Simulation summary

formula & space group & experiment & functional & bulk modulus B [GPa] \\
\hline
YbCuSb & P6$_3$/mmc & - & r2SCAN & 63 \\
Ti2MoCu & P4/mmm & - & PBE & 143 \\
Ti$_2$CrH$_6$ & I4/mmm & - & PBE & 157 \\
Gd$_2$NiSi$_3$ & C222$_1$ & - & r2SCAN & 110 \\
chalcopyrite BeCN$_2$ & - & - & PBE & 314 \\
AcThPS$_3$ & P2$_1$/m & - & r2SCAN & 85 \\
Hf2Pd2In & P4/mbm & - & PBE & 134 \\
Gd$_2$NiAu & Amm2 & - & r2SCAN & 82 \\
AgCrSe2 & R3m & bulk modulus 57.8 GPa (roughly, at room temperature, from ultrasonic speeds of sound) & r2SCAN & 71 \\
ZrWCoB$_6$ & Pmma & - & r2SCAN & 283 \\
Pr$_2$Zn$_6$Ge$_3$ & P$\bar{6}$2m & - & PBE & 75 \\
spinel LiV$_2$O$_4$ & - & - & r2SCAN & 152 \\